compound	symmetry	case	functional	result	lab value
Ga2Al2Ti2Lu	Imm2, No. 44	-	PET-OMAD-S (machine-learned potential)	formation energy from the elements -0.5 eV atom⁻¹	-
alpha-nitrogen (N)	-	P = 3 GPa	DD-RSH-CAM	computed smallest direct gap 14.07 eV	N2 (Pa-3): optical gap = 8.5 eV (film, 6 K, VUV absorption)
Pb3SnCa2Te6	C2, No. 5	-	HSE	volume per atom 34 Å^3/atom	-
CuHg2GaTe4	I-4	-	PET-OMat-S (machine-learned potential)	formation energy from the elements -0.2 eV atom⁻¹	-
lead telluride	P63/mmc, No. 194	uniaxial [11-20] strain of +0.8%	LDA	elastic strain energy 0.103 meV/atom; stress along the uniaxial loading direction (positive for tension) 0.173 GPa	-
HfTeF2	R3m, No. 160	-	HSE	formation energy from the elements -2.5 eV atom⁻¹	-
Ti3VSi2Ge2	Pmmm, No. 47	-	MACE-MPA-0 (machine-learned potential)	formation energy from the elements -0.4 eV atom⁻¹	-
Er2CuAu	Fm-3m	-	GGA-PBEsol	volume per atom 21 Å^3/atom	-